{"compound": "alpha-NaVO3", "space_group": "C2/c", "method": "DFT-PBE", "mean atomic volume [Å³ per atom]": 14.9, "experiment": "NaVO3 (Cc): volume 13.74 Å³/atom (diffraction)"}
{"compound": "Li3OCl", "space_group": "Pm-3m", "method": "DFT-HSE06", "calculated lowest direct band-gap energy E_dir [eV]": 6.460}
{"compound": "InAlO3", "space_group": "P63/mmc", "system": "at 1.5 GPa", "method": "HSE06@PBE", "calculated energy gap [eV]": 4.05}
{"compound": "PtNi₃Ti₂Si₂ (platinum nickel titanium silicide)", "space_group": "Pm", "system": "uniaxial [001] strain of +1.2%", "method": "DFT-PBEsol", "mean atomic volume [Å³ per atom]": 12.8}
{"compound": "AlB₂N₃", "space_group": "P6̄m2", "system": "at a pressure of 6 GPa", "method": "PBE+D3(BJ)", "lattice parameter a [angstrom]": 2.665, "lattice constant c [angstrom]": 17.89, "mass per unit volume [g/cc]": 2.736, "average nearest-neighbour interatomic distance [angstrom]": 1.586, "shortest N–neighbor distance in the first coordination shell [angstrom]": 1.538, "maximum first-shell N–neighbour separation r_max [angstrom]": 1.680}
{"compound": "ordered W₀.₇₅Mo₀.₂₅Se₂", "space_group": "Imm2", "method": "GFN1-xTB (tight binding)", "remark": "doubtful", "electron effective mass m* [mₑ]": 0.72}
{"compound": "Na₆NP", "space_group": "P6̄m2", "method": "PBE0", "calculated energy gap [eV]": 0.96}
{"compound": "SiC", "space_group": "P-6m2", "system": "+3.6% biaxial strain in the (0001) plane", "method": "rev-vdW-DF2", "calculated lowest direct band-gap energy E_dir [eV]": 1.495, "experiment": "unstrained SiC (3C, F-43m): smallest direct gap 6.0 eV (298 K)"}
{"compound": "Ru₂PS₂Br", "space_group": "P2₁", "system": "biaxially strained by +0.75% in the (001) plane", "method": "DFT (LDA)", "remark": "doubtful: the average over energy may be far from the value at the Fermi level itself, and can even change the other way", "average DOS within approximately ±0.4 eV of the Fermi level [states/eV per atom]": 0.212}
{"compound": "Ni2Cu3Al3", "space_group": "C2/m", "system": "+3% biaxial strain in the (010) plane", "method": "EAM (force field)", "mean atomic volume [Å³ per atom]": 13.9}
{"compound": "Ti-Al compound TiAl₅", "space_group": "C2/m", "method": "MACE-MPA-0 (machine-learned potential)", "mean atomic volume [Å³ per atom]": 16.0}
{"compound": "Cd₅HgSe₆ (cadmium mercury selenide)", "space_group": "Cm", "system": "uniaxial [100] strain of +2.4%", "method": "DFT-PBEsol", "lattice parameter a [angstrom]": 16.32, "lattice parameter b [angstrom]": 4.290, "lattice constant c [angstrom]": 10.15, "mass per unit volume [g/cc]": 5.992, "average nearest-neighbour interatomic distance [angstrom]": 2.641, "shortest Se–neighbor distance in the first coordination shell [angstrom]": 2.638}